1. LuAuGe in P63mc: DFT (PBE) ΔH$_{f}$ -0.75 eV atom⁻¹
2. Na1 Se2 Y1 in R$\bar{3}$m, no. 166, -2.4% biaxial strain parallel to (0001), zero out-of-plane strain: DFT (PBE) calculated lowest direct band-gap energy E$_{dir}$ 2.542 eV
3. Al4As3Sb in P3m1: DFT (PBEsol) elastic stiffness c33 136.6 GPa, elastic stiffness c44 27.83 GPa, VRH Poisson's ratio 0.277, empirically estimated Vickers hardness 5.231 GPa, longitudinal wave velocity of the polycrystalline aggregate 5.390 km/s, transverse elastic wave velocity in the polycrystal 2.996 km/s
4. B1 HfN: r2SCAN meta-GGA near-Fermi-level density of states (DOS, window half-width ≈ 0.2 eV) 0.300 states/eV per atom, average v$_{F}$ 11.06 10⁵ m/s, direction-averaged ω$_{p}$ 9.345 eV, direction-averaged resistivity scaling figure of merit (ρ$_{0λ}$) 6.581 10⁻¹⁶ Ω m²; vs experiment: HfN (Fm-3m): plasma energy = 7.3 eV (film, 295 K, Drude-Lorentz fit to published optical spectra)
5. In1 N3 Y2 in P$\bar{3}$m1, no. 164: DFT (PBE) average volume per atom 14.1 Å^3/atom
6. HfZr3N4 in I4/mmm: DFT (PBEsol) intrinsic resistivity at 300 K 12.0 uOhm cm
7. B2 RbCl: DFT (PBE) orientationally averaged electronic relative permittivity ε$_{r}$,∞ 2.584, n$_{∞}$ (orientational average) 1.607, signed birefringence (n$_{ε}$ − n$_{ω}$) 0.000; vs experiment: RbCl (phase not stated): electronic permittivity = 2.19 (4 K); RbCl (β, Fm-3m): refractive index = 1.493 (at 589 nm)
8. Al1 Co2 Ta1 in P4/mmm, no. 123: AM05 near-Fermi-level density of states (DOS, window half-width ≈ 0.2 eV) 0.709 states/eV per atom, average v$_{F}$ 3.737 10⁵ m/s
9. CsCl-type CoAl, uniaxially strained by +2.25% along [110]: BLYP minimum optical phonon frequency ω$_{min}$ at the Γ point (imaginary modes negative) 266.3 cm⁻¹
10. rock-salt PbSe in Fm$\bar{3}$m, no. 225, +4.5% strain along [001], no Poisson relaxation: HSE06@PBE calculated lowest direct band-gap energy E$_{dir}$ 0.651 eV; vs experiment: unstrained PbSe (rocksalt, Fm-3m): smallest direct gap = 0.29 eV (300 K)
11. Hf1 N2 V1 in R3m, no. 160: PET-OMat-S (machine-learned potential) elastic stiffness c44 57.53 GPa, VRH Poisson's ratio 0.315, longitudinal wave velocity of the polycrystalline aggregate 5.754 km/s, transverse elastic wave velocity in the polycrystal 2.988 km/s, elastic-constant Debye temperature T$_{D}$ 424.7 K
12. Hg1 I4 Na2 in P$\bar{4}$2m, no. 111, in the Ag$_{2}$HgI$_{4}$ lattice: r²SCANh calculated band-gap energy 2.75 eV